Simulation summary

Calculations on Li2AgF3 (P-3m1) with DFT-LDA yield an optical absorption threshold at 10 per micron of 3.752 eV, a reflectance (589 nm) of 9.496 %, a refractive index n (λ = 589 nm) of 1.891, an extinction coefficient k at 589 nm of 0.000, a refractive index n (λ = 193 nm) of 1.293 and an extinction coefficient k at 193 nm of 0.615.
Calculations on Ga7N2P5 (I-4m2) with SCAN+rVV10 yield a computed minimum vertical band gap of 0.682 eV.
Calculations on CsCl-type IrTi (external pressure of 12 GPa) with r²SCAN yield an average volume per atom of 14.3 Å³/atom. Experiment gives IrTi (P4/mmm) at ambient pressure a volume of 15.21 Å³/atom (diffraction).
With GGA-PBEsol, we obtain for PPbZr2 (P63/mmc) an E_form of -0.96 eV atom⁻¹.
With r²SCAN, we obtain for TiNb4 (C2/m) (+0.8% uniaxial strain along [100]) an average volume per atom of 17.9 Å³/atom.
Calculations on C8Hf2Mo3Ta3 (P2/m) with GGA-PBEsol yield a mean distance between the molybdenum site and the 6 closest atoms of 2.197 Å.
With GGA-PBEsol, we obtain for CoPd4 (I4/m) (spins alternating (110) planes) an average volume per atom of 13.9 Å³/atom.
Calculations on Ni2Rh5 (I4/mmm) (external pressure of 2 GPa) with GGA-PBEsol yield an electronic DOS in a window of about ±0.2 eV centered on the Fermi energy of 1.571 states/eV per atom, a DOS spin polarization near E_F of -8.70 % and a max. atomic spin moment m_s of 0.237 μ_B.
Calculations on C5N4 (R3c) (+3% biaxial strain in the (11-20) plane, other dimensions held) with r2SCAN+D3(BJ) (remark: doubtful) yield an electron band mass of 2.30 m0.
Calculations on Eu2O2S (P-3m1) with OFR2 yield an electronic DOS in a window of about ±0.2 eV centered on the Fermi energy of 1.345 states/eV per atom, a DOS spin polarization near E_F of 100 % and a max. atomic spin moment m_s of 5.887 μ_B.
With r2SCAN+D3(BJ), we obtain for Bi3O2S3 (I4/mmm) (external pressure of 4 GPa) a computed minimum vertical band gap of 0.309 eV.
Calculations on CaHgKSb (P-43m) with r²SCAN yield a density of 5.308 g/cc, an average nearest-neighbour interatomic distance of 3.315 Å, an a of 7.950 Å and a mean distance between the calcium site and the 8 closest atoms of 3.331 Å.
Calculations on B5N4Sb (Imm2) with GGA-PBEsol yield an average volume per atom of 7.9 Å³/atom.
With N12, we obtain for coesite (silica) (+1.6% biaxial (010) strain at constant perpendicular cell length) a computed minimum vertical band gap of 5.980 eV. Experiment gives unstrained SiO2 (P42/mnm) an optical gap of 8.75 eV (single crystal, 290 K, optical absorption threshold).
With LDA (VWN), we obtain for CoNiRe6 (P-6m2) an electronic DOS in a window of about ±0.2 eV centered on the Fermi energy of 0.819 states/eV per atom.
With DFT-LDA, we obtain for BaGa4O8Sr (P1) a m_h* (harmonic average over directions) of 1.302 m0.
Calculations on Co3PdPt2 (Amm2) (FM ordering) with HSE yield a computed bandgap of 0.00 eV.
Calculations on C6H10Cl4N4Pt (P-1) with HISS yield a computed bandgap of 4.71 eV.
With r2SCAN+D3(BJ)-ATM, we obtain for C14H4S12 (P-1) ((010) plane strained biaxially by +1.2%) an average volume per atom of 15.6 Å³/atom. Experimentally, unstrained C14H4S12 (P-1) has a volume of 15.67 Å³/atom (292 K, diffraction).
With SevenNet-0 (machine-learned potential), we obtain for CFHgO3Rb (P-6m2) an incompressibility of 49 GPa.
With HSE, we obtain for Mg2Sc6N (Fm-3m) a Voigt-Reuss-Hill Poisson ratio ν_VRH of 0.195, a longitudinal sound velocity v_l (polycrystalline) of 6.732 km/s, a transverse acoustic velocity v_T in polycrystalline form of 4.144 km/s and a Debye characteristic temperature from elastic data of 491.9 K.
With r²SCAN, we obtain for MgCdRh8Zn4Ge2 (I4/mmm) an electronic DOS in a window of about ±0.4 eV centered on the Fermi energy of 0.319 states/eV per atom, a Hill shear modulus of 84.33 GPa, a modulus of elasticity (Hill average) of 219.7 GPa, a stiffness matrix element C11 of 283.5 GPa, a stiffness matrix element C12 of 144.7 GPa and a stiffness matrix element C13 of 139.4 GPa.
With r²SCAN, we obtain for NbSn2 (I4/mmm) a computed bandgap of 0.00 eV. In experiments on NbSn2 (Fddd), the band gap is 0 eV (a metal, no gap).
Calculations on GaGeMn6 (P4/mmm) ((100) plane strained biaxially by +1%) with HSE (remark: doubtful) yield an average volume per atom of 16.5 Å³/atom.